First-principles data

When orthorhombic Zr2O3Se (Pmm2) is calculated with DFT (PBE), the formation energy per atom is -2.75 eV per atom.
When monoclinic Lu4O3S3 (Cm) is calculated with DFT (PBE), the formation energy per atom is -2.68 eV per atom.
When orthorhombic GeMoCSn (Pmm2) is calculated with r2SCAN meta-GGA (remark: doubtful: it includes the strain energy of another functional's geometry), the formation energy per atom is 0.65 eV per atom.
We ran SevenNet-0 (machine-learned potential) on a nanosheet of indium(I) chloride and found that its formation energy per atom is -0.88 eV per atom.
We ran PBE+U on orthorhombic K2NiFeF7 (Imma) and found that its formation energy per atom is -2.78 eV per atom.
When trigonal Cd6S5Se (P-3m1) is calculated with PET-OMAD-S (machine-learned potential), the formation energy per atom is -0.53 eV per atom.
We ran r2SCAN meta-GGA on SiHfCN (Cm) (remark: doubtful) and found that its formation energy per atom is -0.61 eV per atom.
As measured, BN (P63mc) has a formation enthalpy of -263.2 kJ/mol (powder, 298.15 K, fluorine bomb calorimetry). We ran PBE+D3(BJ) on w-boron nitride (P6_3mc) and found that its formation energy per atom is -1.26 eV per atom.